First-principles data

We ran PET-OMat (a learned potential that was trained on PBE), at its own relaxed structure and not DFT's on CuAl2-type FeGe2 and found that its formation energy per atom is -0.06 eV per atom.
When TlBiS2 in R-3m, No. 166 is calculated with RPBE, the formation energy per atom is -0.39 eV per atom.
We ran r²SCAN-L on Na2ZnGe2S6 in Cc, No. 9 and found that its formation energy per atom is -0.82 eV per atom.
When FeOCl in Pmmn, No. 59 is calculated with rVV10, the formation energy per atom is -1.20 eV per atom. In the lab, it shows a formation enthalpy of -411 kJ/mol (powder, 298.15 K, HCl solution calorimetry).
When 1T-CrTe2 in P-3m1, No. 164 is calculated with AM05, the formation energy per atom is -0.12 eV per atom.
When beta-brass (CuZn) in Pm-3m, No. 221 is calculated with DFT-HSE06, the formation energy per atom is -0.12 eV per atom. Experiment gives CuZn (Pm-3m) a formation enthalpy of -23.45 kJ/mol (β′, 298 K).
When higher manganese silicide Mn15Si26 is calculated with revPBE+D3, the formation energy per atom is -0.65 eV per atom.
When CaZn2N2 in P-3m1, No. 164 is calculated with AM05, the formation energy per atom is -0.40 eV per atom.
When HgIn2Te4 in I-42m, No. 121 is calculated with DFT-PBEsol, the formation energy per atom is -0.26 eV per atom.
We ran r²SCAN+rVV10, corrected for spin-orbit coupling on cubic Rb2SnBr6 and found that its formation energy per atom is -1.40 eV per atom.
When CsCl-type ScPd is calculated with r²SCAN0, the formation energy per atom is -1.01 eV per atom. Experimentally, it has a formation enthalpy of -179 kJ/mol.
When Ba6BiB3S12 in P21/c, No. 14 is calculated with PBE+D3, the formation energy per atom is -1.50 eV per atom.
We ran DFT-PBE on CsCl-type HfRu and found that its formation energy per atom is -0.77 eV per atom. In experiments on it, the formation enthalpy is -183.6 kJ/mol (calorimetry).
We ran rVV10 on YCu2 in Imma and found that its formation energy per atom is -0.29 eV per atom.
When C15 LuFe2 is calculated with DFT-PBE, the formation energy per atom is -0.15 eV per atom.
When CdCl2-type NiI2 in R-3m is calculated with r²SCAN0, the formation energy per atom is -0.80 eV per atom. Measurements on it find a formation enthalpy of -22.4 kcal/mol (298 K).